Calculated properties

the Fe13Rh3(201) surface [P4/mmm] was studied in r2SCAN, where its surface energy equals 2.5 J/m2.
Li2SiS3 [Cmc21] was studied in r2SCAN+rVV10, where its bulk modulus equals 41 GPa.
Within r2SCAN, the (111) surface of Nb13In3 [Fm-3] is found to have a work function of 3.9 eV.
Within r2SCAN+rVV10, BaPd2Ga [Pmmn] is found to have a spin polarisation of the current, negative for the minority spin of 0.00 %, a root-mean-square Fermi velocity of 7.01 10⁵ m/s, a lowest plasma frequency of any direction of 2.04 eV, a resistivity times mean free path of 21.1 10⁻¹⁶ Ω m², a resistivity times mean free path, along the best axis of 13.9 10⁻¹⁶ Ω m² and a resistivity times mean free path, along the worst axis of 56.8 10⁻¹⁶ Ω m².
Fe6Ga2B [P-62m] was studied in phonons alone in PBEsol, with the spins held in order, at 300 K, where its phonon-limited resistivity at 300 K equals 20.71 μΩ cm and its phonon-limited mean free path of electrons at 300 K equals 9.0 nm.
Within r2SCAN, the (01-15) surface of paraelectric LiNbO3 [R-3c] (remark: perhaps lowered by a distortion) is found to have a surface energy of 0.9 J/m2.
Within r2SCAN, Ti6Ga2N [P-3m1] is found to have a largest atomic moment of 0.22 μB, a magnetisation of 0.00 T, a size of the spin polarisation at Fermi level of 0.00 % and a lead of parallel spins over the best other order of -4 meV per magnetic atom.
Within r2SCAN+rVV10, Ti3Cu2O [P4132] is found to have a shear modulus of 93 GPa and a Young's modulus of 237 GPa.
the rutile-type SiO2(100) surface was studied in r2SCAN, where its surface energy equals 1.3 J/m2. Experimentally, SiO2 (amorphous) has a mean surface energy of 0.27 J/m² (surface enthalpy).
Within phonons alone in r2SCAN, at 300 K, Tb2NiIr [P21/m] is found to have a mean free path of electrons at 300 K in r2SCAN of 7.3 nm.
ScZr2Si2 [P4/mbm] was studied in r2SCAN, where its bulk modulus equals 125 GPa.
SrNd2O4 [Fd-3m] was studied in HSE06 (remark: 4f levels left out), where its theoretical least direct gap equals 5.08 eV.
Within r2SCAN+rVV10, CuMgGaTe3 [C2221] is found to have a density of 5.17 g/cm³, an energy above competing phases of 31 meV/atom and a cohesive energy of 3.27 eV/atom.
MgGa2O4 [P4122] (temperature: 300, grain: 50) was studied in Boltzmann equation in PET-MAD, on a structure that the potential relaxed and DFT didn't, where its share of the lattice thermal conductivity that is tunnelling between modes at 300 K by the Boltzmann equation in a learned potential equals 2.26 %, its share of the heat-carrying phonons' scattering that is by four-phonon collisions at 300 K by the Boltzmann equation in a learned potential equals 2.0 %, its free path beyond which half of the heat is carried at 300 K by the Boltzmann equation in a learned potential equals 175.0 nm, its lattice thermal conductivity along a at 300 K by the Boltzmann equation in a learned potential equals 24.78 W/(m K), its lattice thermal conductivity along b at 300 K by the Boltzmann equation in a learned potential equals 24.78 W/(m K) and its lattice thermal conductivity along c at 300 K by the Boltzmann equation in a learned potential equals 26.24 W/(m K). As measured, MgGa2O4 (spinel, Fd-3m) has a thermal conductivity of 16.26 W/(m K) (single crystal, 298 K).
Within strained cells' levels (r2SCAN, without spin-orbit coupling), stannite Cu2ZnSiTe4 [I-42m] is found to have an electrons' deformation potential of 4.0 eV.
Within r2SCAN, CsCuAu2S2 [C2/m] is found to have an electronic permittivity by r2SCAN of 5.44.
Within Boltzmann equation in the hybrid HSE06, Mg2InN [P63/mmc] is found to have a share of the lattice thermal conductivity that is tunnelling between modes in HSE06 at 300 K of 1.00 % and a mean width of the phonons, as a share of their frequency, in HSE06 at 300 K of 3.8 %.
Ga2Ge2O7 [P21/c] was studied in r2SCAN+rVV10, where its formation energy equals -1.9 eV/atom.
Ti3Al [P63/mmc] was studied in PBEsol, where its density equals 4.39 g/cm³, its energy above competing phases equals -45 meV/atom and its states at Fermi level equals 0.58 per eV per atom. In experiments on it, the density is 4.2 g/cm³.
Within r2SCAN, CdAl4As4S [R3m] is found to have a lattice thermal conductivity in its best direction at 300 K by the Boltzmann equation in r2SCAN of 25.65 W/(m K).
Mg2ZnBN3 [P63/mmc] was studied in Boltzmann equation in r2SCAN, where its share of the lattice thermal conductivity that is tunnelling between modes at 300 K by the Boltzmann equation in r2SCAN equals 0.61 %, its ratio of the best direction's lattice thermal conductivity to the worst's at 300 K by the Boltzmann equation in r2SCAN equals 2.31, its lattice thermal conductivity in its worst direction at 300 K by the Boltzmann equation in r2SCAN equals 16.61 W/(m K), its mean width of the phonons, as a share of their frequency, at 300 K by the Boltzmann equation in r2SCAN equals 0.56 % and its mean lattice thermal conductivity at 300 K by the Boltzmann equation in r2SCAN equals 31.08 W/(m K).
Within HSE06, Cu3AsS4 [P-43m] is found to have a theoretical band gap of 0.1 eV. In the lab, Cu3AsS4 (Pmn21) shows a band gap of 1.24 eV.
Within Meep, on r2SCAN, Sc2NiGe [P21/m] is found to have a wire-grid extinction ratio at 365 nm of 23.8 dB and a wire-grid transmittance at 365 nm of 65 %.
the Rb5Sb2As2(001) surface [C2/m] was studied in r2SCAN (remark: perhaps lowered by a distortion), where its surface energy equals 0.2 J/m2.
MgS [F-43m] was studied in DD-RSH-CAM, where its theoretical excess of the least direct gap over the band gap by DD-RSH-CAM equals 0.00 eV.
Within r2SCAN, the antiperovskite Y3InC(310) surface is found to have a surface energy of 1.5 J/m2.
alpha-NbO2 was studied in DD-r2SCANH with spin-orbit coupling, where its excess of the least direct gap over the band gap by DD-r2SCANH equals 0.10 eV.
Within r2SCAN+rVV10, the Ba10Bi7Nb3O30(133) surface [P-1] (remark: perhaps lowered by a distortion) is found to have a surface energy of 0.7 J/m2.
Within r2SCAN+rVV10, Bi2AlSe4Br [C2/m] is found to have a lattice thermal conductivity in its best direction at 300 K by the Boltzmann equation in r2SCAN of 2.23 W/(m K).
MgZn3S4 [P-43m] (temperature: 300, grain: 20, mass of: Mg, mass: 65.4) was studied in Boltzmann equation in r2SCAN, with Mg's mass set to 65.4, where its mean lattice thermal conductivity at 300 K by the Boltzmann equation in r2SCAN, with one element's mass changed equals 27.90 W/(m K), its lattice thermal conductivity in its best direction at 300 K by the Boltzmann equation in r2SCAN, with one element's mass changed equals 27.90 W/(m K), its lattice thermal conductivity in its worst direction at 300 K by the Boltzmann equation in r2SCAN, with one element's mass changed equals 27.90 W/(m K), its ratio of the best direction's lattice thermal conductivity to the worst's at 300 K by the Boltzmann equation in r2SCAN, with one element's mass changed equals 1.00, its mean lattice thermal conductivity with one isotope of each element at 300 K by the Boltzmann equation in r2SCAN, with one element's mass changed equals 30.35 W/(m K) and its mean width of the phonons, as a share of their frequency, at 300 K by the Boltzmann equation in r2SCAN, with one element's mass changed equals 1.83 %.
Within r2SCAN, Dy4Rh7Ge6 [Im-3m] is found to have a formation energy of -1.0 eV/atom.
Within r2SCAN+D4, alpha-Zn2V2O7 [C2/c] is found to have a bulk modulus of 62 GPa. In experiments on it, the bulk modulus is 58 GPa (powder, synchrotron XRD under pressure).